PdCu4Al2 (C2/m, No. 12) was studied in r²SCAN, where its width of the hyperbolic range of photon energy equals 0.00 eV, its chroma C* equals 25, its lightness L* equals 82, its redness a* equals 16, its yellowness b* equals 19 and its least plasma energy over polarisations equals 6.08 eV. Within GGA-PBEsol, Zr2BN (R-3m, No. 166) is found to have a rise of pressure for each kelvin at fixed volume and 300 K by PBEsol of 3.51 MPa/K. TlIO3 (R3m, No. 160) was studied in r2SCAN, for one domain at 0 K, where its size of the longitudinal piezoelectric coefficient d along c equals 58.2 pC/N. YOS (P-3m1) was studied in HSE, where its calculated least direct gap equals 1.92 eV. CsSnCl3 (R3c, No. 161) was studied in r2SCAN+rVV10, where its density-of-states mass of the electrons equals 2.96 mₑ, its electron mass in the lightest direction equals 0.95 mₑ, its electron mass in the heaviest direction equals 1.32 mₑ, its electrons' distance to the next band at their edge equals 0.15 eV, its density-of-states mass of the holes equals 0.81 mₑ and its hole mass in the lightest direction equals 0.78 mₑ. YSeCl (Pmmn) was studied in r2SCAN+rVV10, where its density equals 3.94 g/cm³, its energy above competing phases equals 7 meV/atom and its cohesive energy equals 5.20 eV/atom. Within r²SCAN, Li2ZnO2 (P4_2/nmc, No. 137) is found to have a net magnetic moment of 0.00 μB per atom. Within HSE, 3R-CuAlO2 is found to have an electronic permittivity of 4.56, a lowest optical vibration at Γ of 152 cm⁻¹ and a highest vibration at Γ, with the longitudinal shift of 888 cm⁻¹. Experimentally, it has an electronic permittivity of 3.6 (single crystal, along c, refractive index from interference fringes). LaBi2O4I (P4/mmm, No. 123) was studied in r2SCAN+rVV10, where its volume equals 19.3 Å³ per atom. In the lab, it shows a volume of 19.32 Å³/atom (diffraction). Within HSE, Rb2LiBiF6 (P4/mmm, No. 123) is found to have a formation energy of -2.66 eV per atom. Within r2SCAN with independent particles and HSE06's gap, at 589 nm, LiMg2TcN4 (Pna21) is found to have a birefringence at 589 nm, if that lies below the direct gap of 0.041 and a refractive index at 589 nm, if that lies below the direct gap of 2.57. Within DD-RSH-CAM with spin-orbit coupling, Cs2GeBr2F4 (I4/mmm, No. 139) is found to have a calculated excess of the least direct gap over the band gap by DD-RSH-CAM of 0.00 eV.